Calculated properties

compound, space group, case, measured, method, remark, cell volume per atom [Å³ per atom]
AlB₂P₃, P3m1, +0.75% uniaxial strain along [0001], -, PET-OMat-S (machine-learned potential), -, 14.5
Ti₃Ge, Pm3̄n, -, -, DFT (LDA), -, 15.0
SnLiCsBr₄Cl₂, C2, -1% biaxial strain in the (001) plane, -, DFT-PBEsol, -, 34.4
HfTiAu2, P4mm, -, -, PET-OMat-S (machine-learned potential), -, 18.4
Mo₂W₂TaC₅, P3m1, -, -, DFT-r2SCAN, -, 10.6
ordered RbLiMg₀.₅Zn₀.₅Se₂, C222, -, -, DFT-PBEsol, -, 24.6
NiLaSi₂, R3̄m, -, -, r2SCAN+rVV10, -, 18.1
TlPN2, Fd-3m, -, -, PET-MAD-S 1.6 (machine-learned potential), -, 13.2
HfV2WO10, P4, -, -, DFT-PBEsol, -, 13.4
HOF, P212121, at 3 GPa, -, r2SCAN+D3(BJ), -, 8.1
Sc₅LaO₉, Cm, -0.8% uniaxial strain along [010], -, SevenNet-l3i5 (machine-learned potential), -, 12.2
Os₂Ca₂Ge₂C, C2/m, -, -, PET-OMat-S (machine-learned potential), -, 18.4
TaGeSi, C2/m, -, -, SevenNet-l3i5 (machine-learned potential), -, 15.4
InAl4As4Sb, I-4m2, -, -, PET-MAD-S 1.6 (machine-learned potential), -, 25.2
CaNi3, R-3m, -, -, DFT-r2SCAN, -, 16.5
ordered In₀.₈Ga₀.₂Sb, R3m, -, -, TM, doubtful: the cell isn't fully relaxed, 33.2
Ru₆TaW, P6̄m2, -, -, GAM, -, 14.5
chalcopyrite MgGeSb₂, -, at 1.5 GPa, -, PBEsol+D3(BJ), -, 29.8
Cs2SrMnBr6, Fm-3m, -, -, DFT-HSE06, -, 37.0
rutile germania, P4₂/mnm, +2% uniaxial strain along [001], unstrained GeO2 (P42/mnm): volume 9.21 Å³/atom (diffraction), DFT-PBEsol, -, 9.5
ordered CaAuAs₀.₅P₀.₅, Cm, -, -, DFT-r2SCAN, -, 21.9
MoNbGe₄, C2/m, -, -, DFT-PBEsol, -, 15.4
Hf₂N₂S, Immm, -, -, MACE-MPA-0 (machine-learned potential), -, 16.8
TiNbCo10, C2/m, -, -, DFT-r2SCAN, doubtful, 11.6